Calculated properties

r2SCAN gives monoclinic Sc2PtSi (space group P21/m) (remark: metallic, and in good metals electrons carry most of the heat) a K/G of 2.06, a longitudinal wave speed c_L of 5.19 km s⁻¹, a transverse acoustic velocity of 2.81 km s⁻¹, a v_m of 3.14 km s⁻¹, a characteristic Debye temperature Θ of 352 K and a κ_ph,min of 0.85 W m⁻¹ K⁻¹.
r2SCAN predicts that triclinic K4PbO4 (space group P-1) has a K/G of 2.54, a longitudinal wave speed c_L of 3.78 km s⁻¹, a transverse acoustic velocity of 1.92 km s⁻¹, a v_m of 2.15 km s⁻¹, a characteristic Debye temperature Θ of 233 K and a κ_ph,min of 0.56 W m⁻¹ K⁻¹.
r2SCAN gives tetragonal TiRuRhZn (space group P4mm) (remark: metallic, and in good metals electrons carry most of the heat) a K/G of 2.35, a longitudinal wave speed c_L of 5.91 km s⁻¹, a transverse acoustic velocity of 3.08 km s⁻¹, a v_m of 3.44 km s⁻¹, a characteristic Debye temperature Θ of 426 K and a κ_ph,min of 1.2 W m⁻¹ K⁻¹.
r2SCAN gives tetragonal MoPd2Pt (space group I4/mmm) (remark: metallic, and in good metals electrons carry most of the heat) a K/G of 2.38, a longitudinal wave speed c_L of 5.27 km s⁻¹, a transverse acoustic velocity of 2.73 km s⁻¹, a v_m of 3.06 km s⁻¹, a characteristic Debye temperature Θ of 370 K and a κ_ph,min of 0.99 W m⁻¹ K⁻¹.
r2SCAN gives cubic perovskite CsMgF3 a K/G of 1.70, a longitudinal wave speed c_L of 5.19 km s⁻¹, a transverse acoustic velocity of 2.98 km s⁻¹, a v_m of 3.31 km s⁻¹, a characteristic Debye temperature Θ of 402 K and a κ_ph,min of 1.0 W m⁻¹ K⁻¹.
r2SCAN predicts that hexagonal Mg4RhPdSi2 (space group P-6m2) (remark: metallic, and in good metals electrons carry most of the heat) has a K/G of 1.49, a longitudinal wave speed c_L of 6.37 km s⁻¹, a transverse acoustic velocity of 3.79 km s⁻¹, a v_m of 4.20 km s⁻¹, a characteristic Debye temperature Θ of 487 K and a κ_ph,min of 1.2 W m⁻¹ K⁻¹.
r2SCAN+rVV10 predicts that cubic Rb2NaTmCl6 (space group Fm-3m) has a K/G of 1.79, a longitudinal wave speed c_L of 3.65 km s⁻¹, a transverse acoustic velocity of 2.06 km s⁻¹, a v_m of 2.30 km s⁻¹, a characteristic Debye temperature Θ of 223 K and a κ_ph,min of 0.46 W m⁻¹ K⁻¹.
r2SCAN predicts that orthorhombic Ba2Sr3Ca3 (space group Pmmm) (remark: metallic, and in good metals electrons carry most of the heat) has a K/G of 2.35, a longitudinal wave speed c_L of 2.78 km s⁻¹, a transverse acoustic velocity of 1.45 km s⁻¹, a v_m of 1.62 km s⁻¹, a characteristic Debye temperature Θ of 128 K and a κ_ph,min of 0.22 W m⁻¹ K⁻¹.
r2SCAN+rVV10 gives monoclinic Y4Te3Se4 (space group C2/m) a K/G of 1.97, a longitudinal wave speed c_L of 3.98 km s⁻¹, a transverse acoustic velocity of 2.19 km s⁻¹, a v_m of 2.44 km s⁻¹, a characteristic Debye temperature Θ of 235 K and a κ_ph,min of 0.49 W m⁻¹ K⁻¹.
r2SCAN gives orthorhombic YPd4Au3 (space group Pmma) (remark: metallic, and in good metals electrons carry most of the heat) a K/G of 3.69, a longitudinal wave speed c_L of 3.84 km s⁻¹, a transverse acoustic velocity of 1.71 km s⁻¹, a v_m of 1.93 km s⁻¹, a characteristic Debye temperature Θ of 224 K and a κ_ph,min of 0.61 W m⁻¹ K⁻¹.
r2SCAN gives tetragonal CeB4 (space group P4/mbm) (remark: metallic, and in good metals electrons carry most of the heat) a K/G of 1.02, a longitudinal wave speed c_L of 8.45 km s⁻¹, a transverse acoustic velocity of 5.51 km s⁻¹, a v_m of 6.04 km s⁻¹, a characteristic Debye temperature Θ of 821 K and a κ_ph,min of 2.3 W m⁻¹ K⁻¹.
r2SCAN predicts that hexagonal LaMn2Pt3 (space group P6/mmm) (remark: metallic, and in good metals electrons carry most of the heat) has a K/G of 2.05, a longitudinal wave speed c_L of 4.35 km s⁻¹, a transverse acoustic velocity of 2.37 km s⁻¹, a v_m of 2.64 km s⁻¹, a characteristic Debye temperature Θ of 297 K and a κ_ph,min of 0.72 W m⁻¹ K⁻¹.
r2SCAN gives monoclinic La4Ni2Pd5 (space group P2/m) (remark: metallic, and in good metals electrons carry most of the heat) a K/G of 3.58, a longitudinal wave speed c_L of 3.75 km s⁻¹, a transverse acoustic velocity of 1.69 km s⁻¹, a v_m of 1.91 km s⁻¹, a characteristic Debye temperature Θ of 204 K and a κ_ph,min of 0.51 W m⁻¹ K⁻¹.
r2SCAN predicts that monoclinic BaC2O4·H2O (space group C2/m) has a K/G of 2.55, a longitudinal wave speed c_L of 4.46 km s⁻¹, a transverse acoustic velocity of 2.26 km s⁻¹, a v_m of 2.53 km s⁻¹, a characteristic Debye temperature Θ of 332 K and a κ_ph,min of 0.97 W m⁻¹ K⁻¹.
r2SCAN predicts that orthorhombic BaRu3Sn6 (space group Cmcm) (remark: metallic, and in good metals electrons carry most of the heat) has a K/G of 2.04, a longitudinal wave speed c_L of 3.88 km s⁻¹, a transverse acoustic velocity of 2.11 km s⁻¹, a v_m of 2.36 km s⁻¹, a characteristic Debye temperature Θ of 244 K and a κ_ph,min of 0.54 W m⁻¹ K⁻¹.
r2SCAN predicts that tetragonal Ba2Pt3AuGa4 (space group P-4m2) (remark: metallic, and in good metals electrons carry most of the heat) has a K/G of 5.23, a longitudinal wave speed c_L of 3.27 km s⁻¹, a transverse acoustic velocity of 1.28 km s⁻¹, a v_m of 1.45 km s⁻¹, a characteristic Debye temperature Θ of 155 K and a κ_ph,min of 0.42 W m⁻¹ K⁻¹.
r2SCAN gives ScFe3Rh4 (space group P4/mmm) (remark: metallic, and in good metals electrons carry most of the heat) a K/G of 2.47, a longitudinal wave speed c_L of 5.67 km s⁻¹, a transverse acoustic velocity of 2.91 km s⁻¹, a v_m of 3.26 km s⁻¹, a characteristic Debye temperature Θ of 401 K and a κ_ph,min of 1.1 W m⁻¹ K⁻¹.
Experiment gives CrSi2 (P6222) a Debye temperature of 793 K (single crystal, from elastic constants, from the single-crystal elastic constants of Nakamura). r2SCAN predicts that C40 CrSi2 (space group P6222) has a K/G of 1.23, a longitudinal wave speed c_L of 9.34 km s⁻¹, a transverse acoustic velocity of 5.84 km s⁻¹, a v_m of 6.43 km s⁻¹, a characteristic Debye temperature Θ of 847 K and a κ_ph,min of 2.3 W m⁻¹ K⁻¹.
r2SCAN predicts that monoclinic Ta4NbMo (space group C2/m) (remark: metallic, and in good metals electrons carry most of the heat) has a K/G of 3.64, a longitudinal wave speed c_L of 4.43 km s⁻¹, a transverse acoustic velocity of 1.99 km s⁻¹, a v_m of 2.24 km s⁻¹, a characteristic Debye temperature Θ of 257 K and a κ_ph,min of 0.69 W m⁻¹ K⁻¹.
r2SCAN gives orthorhombic ZnSeO4 (space group Pnma) a K/G of 2.04, a longitudinal wave speed c_L of 4.98 km s⁻¹, a transverse acoustic velocity of 2.71 km s⁻¹, a v_m of 3.03 km s⁻¹, a characteristic Debye temperature Θ of 389 K and a κ_ph,min of 1.1 W m⁻¹ K⁻¹.
r2SCAN+rVV10 predicts that orthorhombic NbVW2S8 (space group Pmm2) (remark: metallic, and in good metals electrons carry most of the heat) has a K/G of 1.62, a longitudinal wave speed c_L of 4.21 km s⁻¹, a transverse acoustic velocity of 2.45 km s⁻¹, a v_m of 2.72 km s⁻¹, a characteristic Debye temperature Θ of 307 K and a κ_ph,min of 0.73 W m⁻¹ K⁻¹.
r2SCAN predicts that Ti5Pd4Pt (space group P4/mmm) (remark: metallic, and in good metals electrons carry most of the heat) has a K/G of 2.50, a longitudinal wave speed c_L of 5.36 km s⁻¹, a transverse acoustic velocity of 2.74 km s⁻¹, a v_m of 3.07 km s⁻¹, a characteristic Debye temperature Θ of 367 K and a κ_ph,min of 0.97 W m⁻¹ K⁻¹.
r2SCAN+rVV10 gives orthorhombic Na3Br2Cl (space group Immm) a K/G of 1.66, a longitudinal wave speed c_L of 3.93 km s⁻¹, a transverse acoustic velocity of 2.27 km s⁻¹, a v_m of 2.52 km s⁻¹, a characteristic Debye temperature Θ of 259 K and a κ_ph,min of 0.56 W m⁻¹ K⁻¹.
r2SCAN+U predicts that infinite-layer SrFeO2 has a K/G of 1.71, a longitudinal wave speed c_L of 6.27 km s⁻¹, a transverse acoustic velocity of 3.59 km s⁻¹, a v_m of 3.99 km s⁻¹, a characteristic Debye temperature Θ of 495 K and a κ_ph,min of 1.3 W m⁻¹ K⁻¹.
r2SCAN+rVV10 predicts that triclinic C6H6AgClN4O4 (space group P-1) has a K/G of 2.32, a longitudinal wave speed c_L of 4.00 km s⁻¹, a transverse acoustic velocity of 2.09 km s⁻¹, a v_m of 2.34 km s⁻¹, a characteristic Debye temperature Θ of 316 K and a κ_ph,min of 0.94 W m⁻¹ K⁻¹.
r2SCAN gives Zr3NiPt2ZnIn2 (space group Amm2) (remark: metallic, and in good metals electrons carry most of the heat) a K/G of 2.12, a longitudinal wave speed c_L of 4.82 km s⁻¹, a transverse acoustic velocity of 2.59 km s⁻¹, a v_m of 2.90 km s⁻¹, a characteristic Debye temperature Θ of 328 K and a κ_ph,min of 0.81 W m⁻¹ K⁻¹.
r2SCAN+rVV10 predicts that Ba3In2As4 (space group Pnnm) has a K/G of 1.68, a longitudinal wave speed c_L of 3.63 km s⁻¹, a transverse acoustic velocity of 2.09 km s⁻¹, a v_m of 2.32 km s⁻¹, a characteristic Debye temperature Θ of 217 K and a κ_ph,min of 0.43 W m⁻¹ K⁻¹.
r2SCAN gives SmNi4Sn2 (space group I4/mcm) (remark: metallic, and in good metals electrons carry most of the heat) a K/G of 3.97, a longitudinal wave speed c_L of 4.47 km s⁻¹, a transverse acoustic velocity of 1.94 km s⁻¹, a v_m of 2.19 km s⁻¹, a characteristic Debye temperature Θ of 258 K and a κ_ph,min of 0.72 W m⁻¹ K⁻¹.
r2SCAN gives triclinic Sr2Sc2(B2O5)(BO3)2 (space group P-1) a K/G of 2.16, a longitudinal wave speed c_L of 7.11 km s⁻¹, a transverse acoustic velocity of 3.80 km s⁻¹, a v_m of 4.25 km s⁻¹, a characteristic Debye temperature Θ of 558 K and a κ_ph,min of 1.6 W m⁻¹ K⁻¹.
r2SCAN gives tetragonal Ti2Ni2Ga (space group P4/mbm) (remark: metallic, and in good metals electrons carry most of the heat) a K/G of 2.22, a longitudinal wave speed c_L of 6.18 km s⁻¹, a transverse acoustic velocity of 3.28 km s⁻¹, a v_m of 3.66 km s⁻¹, a characteristic Debye temperature Θ of 457 K and a κ_ph,min of 1.2 W m⁻¹ K⁻¹.
r2SCAN predicts that Sr2MgPd4Zn3 (space group P-4m2) (remark: metallic, and in good metals electrons carry most of the heat) has a K/G of 3.06, a longitudinal wave speed c_L of 4.01 km s⁻¹, a transverse acoustic velocity of 1.91 km s⁻¹, a v_m of 2.15 km s⁻¹, a characteristic Debye temperature Θ of 236 K and a κ_ph,min of 0.59 W m⁻¹ K⁻¹.
r2SCAN+U predicts that rhombohedral BaNi2V2O8 (space group R-3) has a K/G of 1.68, a longitudinal wave speed c_L of 5.29 km s⁻¹, a transverse acoustic velocity of 3.04 km s⁻¹, a v_m of 3.38 km s⁻¹, a characteristic Debye temperature Θ of 432 K and a κ_ph,min of 1.2 W m⁻¹ K⁻¹.